DFT results

compound  space group  system  observed  functional  average volume per atom [Å³ per atom]
tetragonal HfZrMoPt  P4mm, tetragonal  -  -  SevenNet-0 (machine-learned potential)  18.7
orthorhombic InGaAl2P4  Amm2, orthorhombic  -  -  DFT (LDA)  21.0
Heusler TiPd2Sn  -  -  -  r²SCAN-L  16.8
monoclinic Ta3WAs4  C2, monoclinic  -  -  DFT-PBEsol  16.7
orthorhombic CdMg3TeSSe2  Amm2, orthorhombic  -  -  SevenNet-0 (machine-learned potential)  28.2
rhombohedral NaLiCo2O4  R-3m, rhombohedral  (1+1) SL  -  DFT-PBEsol  8.6
orthorhombic NbGa  Cmcm, orthorhombic  -1% equibiaxial strain in (010)  -  DFT-r2SCAN  16.3
orthorhombic RbAu2PSe4  I222, orthorhombic  under 1.5 GPa pressure  -  PET-OMat-S (machine-learned potential)  28.3
tetragonal RhNiSi2  P4mm, tetragonal  -  -  DFT-PBEsol  12.3
PbTiO3  P21/m  +3% biaxial strain in the (100) plane  unstrained PbTiO3 (P4mm): volume 12.68 Å³/atom (298 K, diffraction)  r²SCAN-L  15.9
TeF6  Im-3m  at 8 GPa  -  rVV10  14.4
tetragonal TaIr5Al4  P4/mmm, tetragonal  -  -  DFT (LDA)  13.5
tetragonal WCo2Ga  P4/mmm, tetragonal  -  -  DFT-HSE06  12.0
monoclinic ZrTi2O6  Cm, monoclinic  under 7.5 GPa pressure  -  DFT-HSE06  11.0
CoNi5  P4/mmm  -0.8% uniaxial strain along [110]  -  DFT-r2SCAN  10.5
Hf4CoAl  I422  -  -  AM05  18.3